First-principles data

α-tin(II) oxide, nanosheet, 5 layers / PBE+D3(BJ) (remark: doubtful: the gap is so narrow that the bands may be crossed or inverted) / computed energy band gap 0.13 eV [lab value: SnO (P4/nmm): optical gap 4.2 eV (nanostructure, 1 layer, electron energy-loss onset)]
wurtzite MgO (P63mc), (10-10) surface, 5.7 Å film / HSE06@PBE / computed energy band gap 4.55 eV [lab value: bulk MgO (rocksalt, Fm-3m): band gap 7.67 eV (direct)]
Ta2NbGe6 (C222) / LDA / computed energy band gap 0.00 eV
(11-20) trigonal GeSi3 surface (P3m1), 7.7 Å film, hydrogen-capped / HSE06@PBE / computed energy band gap 2.29 eV